Simulation summary

TaAl (space group Pm-3m) | LAK | calculated band gap 0.00 eV; vs experiment: TaAl (phase not stated): band gap = 0 eV (metallic, no gap)
AlF3 (space group R-3c), on the lattice of RhF3 | revPBE (remark: doubtful) | hole mass (harmonic mean over directions) 2.819 m_e
S2 Se2 Ti1 Zr1 (space group P3m1), (0001) in-plane biaxial strain of -3% | SevenNet-0+D3(BJ) (machine-learned potential) | energy relative to the unstrained cell 15.60 meV/atom | mean in-plane stress, positive in tension -3.997 GPa
Ge1 Mg4 N8 Si2 Sn1 (space group P1), under uniaxial strain of +2% in the [001] direction | MACE-MPA-0 (machine-learned potential) | energy relative to the unstrained cell 2.712 meV/atom | uniaxial stress, positive in tension 3.491 GPa
Al2 As1 B2 N2 P1 (space group P$\bar{6}$m2), under +2.4% shear between [11$\bar{2}$0] and [0001] | PBE+D3(BJ) | mean distance to the nearest neighbour 1.851 Å | shortest distance from As to its first shell of neighbours 1.851 Å | longest distance from As to its first shell of neighbours 1.851 Å
Cd2 S1 Se3 Sn2 (space group I4/mmm), pressurized to 1 GPa | r2SCAN meta-GGA | lattice constant a 5.791 Å | lattice constant c 11.43 Å | density 6.337 g/cm³ | mean distance to the nearest neighbour 2.832 Å
Ba4 O15 Pb1 Sn5 (space group P4/mmm), under +6.75% shear between [100] and [001] | DFT-LDA | energy relative to the unstrained cell 18.37 meV/atom | shear stress 6.449 GPa
Co9 Mg2 Sm1 (space group P6$_3$/mmc) | DFT (PBE) | volume 13.7 Å³/atom
luzonite-type InGa$_3$P$_4$ | SCAN | volume 21.7 Å³/atom
Ga1 N2 Y1 (space group P3m1), (0001) in-plane biaxial strain of -2.4% | DFT (PBEsol) | static dielectric constant 13.4
Na2 O1 (space group Pnma) | DFT-LDA (remark: doubtful) | hole mass (harmonic mean over directions) 0.963 m_e
Hf1 Si2 Ti1 (space group Pmmm) | PET-OMat-S (machine-learned potential) | lowest optical phonon at the zone centre (negative if imaginary) -58.99 cm⁻¹
Cs5 Fe3 O6 (space group I$\bar{4}$2d) | PBE+U | lattice constant a 8.653 Å | lattice constant c 18.01 Å
Ga1 Si1 V6 (space group Pm$\bar{3}$), (001) in-plane biaxial strain of +3% | DFT (PBE) | net magnetic moment 0.00 μB/atom
CdZnTe2 (space group P3m1), -0.75% biaxial strain in the (0001) plane | PBEsol+D3 | calculated band gap 1.06 eV
CuGe2HfO5 (space group P3m1) | rVV10 | net magnetic moment 0.02 μB/atom
Ag3 Au1 In3 Sb1 (space group Pmm2) | PET-OMAD-S (machine-learned potential) | formation energy -0.01 eV/atom
rock-salt InP (space group Fm$\bar{3}$m) | DFT-LDA | density of states within about 0.2 eV of the Fermi level 0.537 states/eV per atom | mean Fermi velocity 7.490 10⁵ m/s | shear modulus (Hill average) 41.17 GPa | Young's modulus (Hill average) 107.0 GPa | elastic constant C11 178.5 GPa | elastic constant C12 43.84 GPa; vs experiment: InP (F-43m): shear modulus = 34 GPa, Young's modulus = 89 GPa
Ag3Bi2SbS6 (space group P-3m1), at 3 GPa | SevenNet-0 (machine-learned potential) | volume 21.3 Å³/atom
Co2 Ni3 Pd2 Pt1 (space group Pmm2) | DFT (PBE) | calculated band gap 0.00 eV
As1 B3 N2 (space group P$\bar{6}$m2), with the lattice vectors of B$_3$N$_2$P | rev-vdW-DF2 | density of states within about 0.4 eV of the Fermi level 0.178 states/eV per atom
D019 Fe3Sn (space group P63/mmc), spins ferromagnetic | DFT-LDA | net magnetic moment 1.71 μB/atom; vs experiment: Fe3Sn (P63/mmc): net moment = 1.7 μB/atom (at 2 K, by SQUID magnetometry, on a single crystal)
stishovite (SiO$_2$) (space group P4$_2$/mnm), pressurized to 9 GPa | DFT (PBEsol) | volume 7.6 Å³/atom; vs experiment: SiO2 (P42/mnm) at ambient pressure: volume = 7.75 Å³/atom (diffraction)
O6 Sr2 Ti1 Zr1 (space group P4/mmm), pressurized to 6 GPa | r2SCAN meta-GGA | calculated band gap 2.35 eV